Al₂B₄Sc in Immm, #71 by anisotropic Eliashberg theory in r2SCAN → anisotropic Eliashberg T_c (r2SCAN) 0.0 K
BaBi₄La₃ in Pm3̄m, #221 by anisotropic Eliashberg theory in r2SCAN → anisotropic Eliashberg T_c (r2SCAN) 0.0 K
InLaRh in P6̄2m, #189 by anisotropic Eliashberg theory in r2SCAN → anisotropic Eliashberg T_c (r2SCAN) 3.4 K
AlGeY in Cmcm, #63 by anisotropic Eliashberg theory in r2SCAN → anisotropic Eliashberg T_c (r2SCAN) 0.0 K
Ac₂RuZn in Amm2, #38 by anisotropic Eliashberg theory in r2SCAN → anisotropic Eliashberg T_c (r2SCAN) 3.6 K
Pd₂Si₂Y in I4/mmm, #139 by anisotropic Eliashberg theory in r2SCAN → anisotropic Eliashberg T_c (r2SCAN) 0.3 K [lab value: superconducting temperature 0.46 K]
C15 LaPt₂ in Fd3̄m, #227 by anisotropic Eliashberg theory in r2SCAN → anisotropic Eliashberg T_c (r2SCAN) 0.0 K [lab value: superconducting temperature 0.46 K]
BaNb₄O₆ in P4/mmm, #123 by anisotropic Eliashberg theory in r2SCAN → anisotropic Eliashberg T_c (r2SCAN) 0.0 K
La3Al in Pm-3m by anisotropic Eliashberg theory in r2SCAN → anisotropic Eliashberg T_c (r2SCAN) 15.6 K [lab value: superconducting temperature 6.06 K (roughly, by heat capacity, on a single crystal)]
Ti3GeC2 in P63/mmc by anisotropic Eliashberg theory in r2SCAN → anisotropic Eliashberg T_c (r2SCAN) 0.0 K
SrAuSi3 in I4mm by anisotropic Eliashberg theory in r2SCAN → anisotropic Eliashberg T_c (r2SCAN) 1.5 K [lab value: superconducting temperature 1.54 K (by magnetisation and transport measurements, on a polycrystal)]
AuTl₂ in I4/mcm, #140 by anisotropic Eliashberg theory in r2SCAN → anisotropic Eliashberg T_c (r2SCAN) 2.7 K [lab value: superconducting temperature 4.2 K (C16)]
Al₂CaSi₂Y in P6̄m2, #187 by anisotropic Eliashberg theory in r2SCAN → anisotropic Eliashberg T_c (r2SCAN) 1.8 K
Tc₂TiZr in Fm3̄m, #225 by anisotropic Eliashberg theory in r2SCAN → anisotropic Eliashberg T_c (r2SCAN) 1.0 K
Re2TcSi2 in I4/mmm by anisotropic Eliashberg theory in r2SCAN → anisotropic Eliashberg T_c (r2SCAN) 0.6 K
SbTcTi in I4/mmm, #139 by anisotropic Eliashberg theory in r2SCAN → anisotropic Eliashberg T_c (r2SCAN) 3.0 K
AlHfZn in Imma, #74 by anisotropic Eliashberg theory in r2SCAN → anisotropic Eliashberg T_c (r2SCAN) 0.0 K
PbTh₂ in I4/mcm, #140 by anisotropic Eliashberg theory in r2SCAN → anisotropic Eliashberg T_c (r2SCAN) 0.0 K
AgBr₄Cl₂Cs₂Ge in I4/mmm, #139 by anisotropic Eliashberg theory in r2SCAN → anisotropic Eliashberg T_c (r2SCAN) 7.2 K
AlNb₆Te in Pm3̄, #200 by anisotropic Eliashberg theory in r2SCAN → anisotropic Eliashberg T_c (r2SCAN) 23.7 K
GePtZn in F4̄3m, #216 by anisotropic Eliashberg theory in r2SCAN → anisotropic Eliashberg T_c (r2SCAN) 4.5 K
Au₂Ra in P6/mmm, #191 by anisotropic Eliashberg theory in r2SCAN → anisotropic Eliashberg T_c (r2SCAN) 0.0 K